Calculations on monoclinic Al8CaCdO14 in C2 (uniaxial [010] strain of +1.5%) with HSE06+BSE yield a refractive index at 589 nm including excitonic effects of 1.757.
Calculations on monoclinic AsSn in C2/m with r²SCAN+D3(BJ) yield a frequency of the highest optical mode at Γ in the computed cell of 233.5 cm-1.
With HSE06, we obtain for TiIrGe in P-6m2 (+1.5% uniaxial strain along [0001], other dimensions held) a lowest zone-center optical phonon frequency (negative if imaginary) of 110.7 cm-1.
With HSE06, we obtain for tetragonal AuGe2InLa in I-4m2 a computed E_gap of 0.00 eV.
With PBEsol, we obtain for cubic BaKO6V2 in Fm-3m (at the lattice parameters of KBaTa2O6) a total magnetic moment per atom of 0.00 μ_B/atom.
Calculations on rhombohedral H6LaOs in R-3m with LDA yield a total magnetic moment per atom of 0.00 μ_B/atom.
With SevenNet-l3i5 (machine-learned potential), we obtain for rhombohedral CdS2Te3Zn4 in R3m a lowest zone-center optical phonon frequency (negative if imaginary) of 27.12 cm-1.
With rVV10, we obtain for RePtMo2S8 in P-6m2 a cell volume per atom of 18.9 Å³ per atom.
With TM, we obtain for NbWSiP in Imm2 a heat of formation of -0.61 eV atom⁻¹.
With HSE06, we obtain for SiC in P3m1 (+3% uniaxial strain along [11-20]) a cell volume per atom of 10.5 Å³ per atom. In experiments on unstrained SiC (27-layer polytype, R3m), the volume is 10.34 Å³/atom (diffraction).
With PET-OMAD-S (machine-learned potential), we obtain for TaWTiC3 in R3 a G_VRH of 143.2 GPa, a Hill-averaged Young's modulus of 365.9 GPa, an elastic tensor component C11 of 456.2 GPa, an elastic tensor component C12 of 151.1 GPa, an elastic tensor component C13 of 160.2 GPa and an elastic tensor component C33 of 644.9 GPa.
Calculations on orthorhombic CsNa2S2SbSe2 in Fmm2 with LDA yield an orientationally averaged electronic relative permittivity εr,∞ of 4.373 and a long-wavelength refractive index n∞ averaged over polarisation directions of 2.091.
Calculations on tetragonal Ag2SrTe2 in I4/mmm with LDA yield an electron effective mass of 0.19 m0.
Calculations on L12 MnNi3 in Pm-3m (-1% uniaxial strain along [001]) with HSE06 yield a lowest zone-center optical phonon frequency (negative if imaginary) of 203.2 cm-1.
Calculations on cubic AgBiSn in F-43m with RPA@r²SCAN (remark: doubtful: it includes the strain energy of another functional's geometry) yield a heat of formation of 0.12 eV atom⁻¹.
With mTASK, we obtain for tetragonal Al2CaS4 in P-42m (remark: doubtful) a reciprocal of the direction-averaged inverse hole effective mass of 1.258 m0.
Calculations on monoclinic ordered Mg0.6Cd0.4O in C2/m with DD-r²SCANH yield a computed E_gap of 4.14 eV.
With EV93, we obtain for tetragonal Bi2Ca4O in I4/mmm (+1.5% [100]/[001] shear strain) (remark: doubtful) an orientationally averaged electronic relative permittivity εr,∞ of 11.37 and a long-wavelength refractive index n∞ averaged over polarisation directions of 3.372.
With PBEsol, we obtain for CrB-type AlHf in Cmcm a K0 of 124 GPa.
Calculations on tetragonal B2CNi2Y in I4/mmm ((100) in-plane biaxial strain of -1.2%) with LDA yield an electronic DOS in a window of about ±0.2 eV centered on the Fermi energy of 0.468 states/eV per atom.
With PBEsol, we obtain for tetragonal GeSn3Ti4Y4 in I4mm a heat of formation of -0.62 eV atom⁻¹.
Calculations on CsCdSb in P4/nmm with PET-MAD-S 1.6 (machine-learned potential) yield a lowest zone-center optical phonon frequency (negative if imaginary) of 45.26 cm-1.
With PET-OMAD-S (machine-learned potential), we obtain for rhombohedral O3SrZr in R3c (remark: without LO-TO splitting) a highest-frequency Γ mode without LO–TO splitting of 779 cm-1.
With HSE06, we obtain for monoclinic CaI4Tl2 in C2/m (remark: doubtful: the cell's symmetry or starting geometry may have kept it from a lower structure) a computed E_gap of 3.15 eV.